Computed values

* Li2CdVF7 (Imma): r²SCAN maximum local spin moment 1.850 μ_B
* tetragonal CsBiNb2O7 (P4/mmm): HSE06@PBE computed E_gap 3.47 eV
* orthorhombic SnGe4Si (Imm2), +1% isotropic strain within the (001) plane: SevenNet-l3i5 (machine-learned potential) V/N 25.0 Å^3/atom
* orthorhombic CaZrGa2Si2 (Imm2): GGA-PBE electronic density of states near the Fermi level (within about 0.2 eV) 0.260 states/eV per atom
* InAlN2 (P-4m2): PBE+D3(BJ) v_t (polycrystal) 3.800 km s⁻¹, Debye temperature derived from elastic moduli 537.4 K
* orthorhombic Ca3CdF8 (Cmmm), [001] axis strained uniaxially by -2%: GGA-PBE energy relative to the unstrained structure 1.663 meV per atom, tension-positive uniaxial stress -1.695 GPa
* monoclinic SiO2 (Cc): PBE+D3(BJ) average electron effective mass 0.56 m0 [experiment: SiO2 (amorphous): electron mass 0.5 m_e (film, tunnelling effective mass, thermally grown thin oxide, Fowler-Nordheim tunnelling)]
* cubic CsPbF3 (Pm-3m), +1.5% isotropic strain within the (001) plane: GGA-PBE (remark: doubtful; without LO-TO splitting) top zone-centre optical mode 161 1/cm
* hexagonal SnZnSSe (P-6m2): TPSS (remark: doubtful: it includes the strain energy of another functional's geometry) ΔH_f -0.35 eV atom⁻¹
* LaSc2SbO6 (R32): GGA-PBE average electron effective mass 0.50 m0
* TiVSi4 (Amm2): r²SCAN electronic density of states near the Fermi level (within about 0.2 eV) 0.423 states/eV per atom
* monoclinic In4Ga4P5As3 (Cm): GGA-PBE V/N 24.6 Å^3/atom
* PdS2 (Pbca): GGA-PBE electronic density of states near the Fermi level (within about 0.4 eV) 0.224 states/eV per atom
* BiP3 (R-3m), at 2 GPa: GGA-PBE V/N 23.2 Å^3/atom
* SnWS2Se2, free-standing 2D crystal: GGA-PBE avg. NN distance r_NN 2.498 Å, vertical distance between the top and bottom atoms 3.268 Å, unit cell dimension a 3.449 Å, lattice constant b 6.532 Å, ⟨d⟩ from the W site to its 6 NNs 2.511 Å
* rock-salt SnSe (Fm-3m): RPBE V/N 28.7 Å^3/atom [experiment: volume 27.27 Å³/atom (diffraction)]
* tetragonal SiC3 (P-4m2): LDA static dielectric constant 8.7
* orthorhombic W3MoS8 (Imm2), -3% strain along [100], no Poisson relaxation: PBE+D3(BJ) computed E_gap 0.85 eV [experiment: Mo0.25W0.75S2 (alloy, P63/mmc): optical gap 1.9 eV (1 layer, reflectance contrast at room temperature)]
* monoclinic Cd5Pb3Te8 (Cm): GGA-PBE ⟨d⟩ from the Pb site to its 4 NNs 3.171 Å
* tetragonal GeO2 (I-4m2): GGA-PBE unit cell dimension a 9.109 Å, lattice constant c 5.121 Å, density 3.271 g/cm3, avg. NN distance r_NN 1.766 Å, shortest Ge nearest-neighbor distance 1.763 Å [experiment: GeO2 (α, tetragonal, P42/mnm): density 6.239 g/cm³ (293 K)]
* monoclinic CdHgS2 (Cm), +1% strain along [100], no Poisson relaxation: HSE06@PBE computed direct band gap 1.140 eV
* trigonal ScYN2 (P3m1), same cell size and shape as ScInN2: GGA-PBE electronic density of states near the Fermi level (within about 0.4 eV) 0.039 states/eV per atom
* orthorhombic CuZnAlAs2 (Pmmm): SevenNet-l3i5 (machine-learned potential) lowest optical phonon frequency at Γ (imaginary shown as negative) 40.16 1/cm
* trigonal Pb2SeTe (P3m1): GGA-PBE computed direct band gap 0.896 eV [experiment: PbSe0.5Te0.5 (alloy, Fm-3m): band gap 0.3 eV (300 K, optical gap)]
* CdZn3Te4 (P3m1), +1.5% uniaxial strain along [0001]: Stillinger-Weber (force field) energy relative to the unstrained structure 1.229 meV per atom, tension-positive uniaxial stress 0.898 GPa
* tetragonal BaCo2Bi2O (P4/mmm), -2.25% isotropic strain within the (001) plane: GGA-PBEsol electronic density of states near the Fermi level (within about 0.2 eV) 1.064 states/eV per atom, spin polarization near the Fermi level -32.28 %, maximum local spin moment 1.263 μ_B
* Ag2HgI4 (I-4), -1.2% biaxial strain in the (001) plane: GGA-PBEsol unit cell dimension a 6.230 Å, lattice constant c 12.82 Å, density 6.165 g/cm3, avg. NN distance r_NN 2.791 Å, shortest bond length from Ag to its first coordination sphere 2.786 Å, maximum first-shell Ag–neighbour separation r_max 2.789 Å [experiment: unstrained Ag2HgI4 (I-4): a = 6.317, c = 12.633 Å (diffraction), density 6.1 g/cm³ (298 K)]
* trigonal HfZrTi2W8 (P3m1): LDA electronic density of states near the Fermi level (within about 0.4 eV) 0.601 states/eV per atom
* rock-salt PbSe (Fm-3m), -1.6% biaxial strain in the (001) plane: GGA-PBE (remark: without LO-TO splitting) top zone-centre optical mode 58 1/cm [experiment: unstrained PbSe (Fm-3m): zone-centre TO phonon 44 cm⁻¹ (300 K)]
* trigonal GeGa3SbSe7 (P3m1): rev-vdW-DF2 V/N 23.7 Å^3/atom
* cubic SrMn3Pt4O12 (Im-3): PBE+U ΔH_f -1.48 eV atom⁻¹
* CdZnS2 (P3m1): GGA-PBEsol static dielectric constant 9.4